DFT results

We ran rev-vdW-DF2 on SnGe5 [P3m1, trigonal] and found that its calculated band gap is 0.00 eV. When Ni2PtPdGe2Si2 [Pm, monoclinic] is calculated with GGA-PBE, the calculated band gap is 0.00 eV. We ran SCAN on In2Al3GaN6 [Cm] and found that its calculated band gap is 1.90 eV. We ran HSE06@PBE on SnCdO3 [R32, rhombohedral] and found that its calculated band gap is 2.04 eV. When SnCdO3 (perovskite) is measured, the band gap is 3.0 eV. When ZnCu2MgO4 [Pmmm, orthorhombic] is calculated with HSE, the calculated band gap is 0.00 eV. We ran GGA-PBE on the (100) surface of SrCaTi2O6 [I-42m] (5.4 Å film) and found that its calculated band gap is 3.28 eV. When AlInPAs [Pmn21, orthorhombic] is calculated with RPBE, the calculated band gap is 0.69 eV. When the (100) surface of HfNi2Si2 [I4/mmm] (7.4 Å film) is calculated with GGA-PBEsol, the calculated band gap is 0.00 eV. We ran HSE06@PBE on In2AlSrLiP4 [P-42m, tetragonal] and found that its calculated band gap is 1.33 eV. When a freestanding sheet of Pt4SeS5Te2 is calculated with HSEsol, the calculated band gap is 0.68 eV. When the CuPt-ordered In2AsSb (11-20) surface (4.5 Å thick) is calculated with HSE, the calculated band gap is 1.95 eV. Measurements on InAs0.50Sb0.50 (alloy, zinc blende, F-43m) find a band gap of 0.11 eV (film, 5 K, magneto-infrared transmission). When Ga4InAs2P3 [P1, triclinic] is calculated with GGA-PBE, the calculated band gap is 1.10 eV.